Within LAK, the (001) surface of NaMgAs (space group P4/nmm) (14.2 Å film) is found to have an ionization energy of 3.19 eV.

Within DFT (r2SCAN), MgSrO2 (001) (space group Pnma) (t_film = 11.4 Å) is found to have an ionization energy of 5.75 eV.

Within HSE06@PBE, trigonal NbLiO3 (11-20) (t_film = 5.1 Å) is found to have an ionization energy of 7.48 eV.

Within DFT (PBE), the (010) surface of Li2TaNbO6 (space group Amm2) (6.6 Å film) is found to have an ionization energy of 7.76 eV.

Within DFT (PBEsol), TaNSe (001) (space group P21/c) (t_film = 5.6 Å) is found to have an ionization energy of 5.65 eV.

Within r²SCAN+D3(BJ), a two-dimensional crystal of rhombohedral MoS2 (1-layer) is found to have an ionization energy of 6.11 eV. In the lab, MoS2 (2H monolayer, P63/mmc) shows an ionisation energy of 6.02 eV (monolayer, UPS).

Within PBE+D3(BJ), a two-dimensional crystal of Sn3S2Se4 (space group Cm) (1-layer) (remark: doubtful) is found to have an ionization energy of 6.13 eV.

Within PBE+D3(BJ), a slab cut parallel to the (10-10) plane of BaCl2 (with a thickness of about 14 Å) is found to have an ionization energy of 6.91 eV.

Within DFT (PBEsol), RuWO4 (001) (space group P-421m) (t_film = 11.3 Å) is found to have an ionization energy of 5.30 eV.

ordered Sc0.6Ga0.4N (100) (space group C2/m) (t_film = 9.0 Å) was studied in DFT (r2SCAN), where its ionization energy equals 4.41 eV.

A slab cut parallel to the (001) plane of FeS2 (thickness of about 8 Å, with substitution of the outermost S by Te) was studied in DFT-LDA, where its ionization energy equals 4.64 eV.

rock-salt PbSe (001) (t_film = 18.3 Å) was studied in DFT (PBEsol), where its ionization energy equals 4.47 eV.

ordered Cd0.5Zn0.5Te (11-20) (space group P3m1) (t_film = 6.8 Å) was studied in HSE06@PBE, where its ionization energy equals 5.94 eV.

ordered Ge0.5Si0.5O2 (010) (space group Cmmm) (t_film = 15.3 Å) was studied in DFT (r2SCAN), where its ionization energy equals 8.02 eV.

Within PBE0@PBE, the (010) surface of Al3GaP4 (space group Cm) (9.6 Å film) is found to have an ionization energy of 6.53 eV.

The (010) surface of InGa2N3 (space group Imm2) (20.0 Å film) was studied in DFT (PBE), where its ionization energy equals 5.81 eV.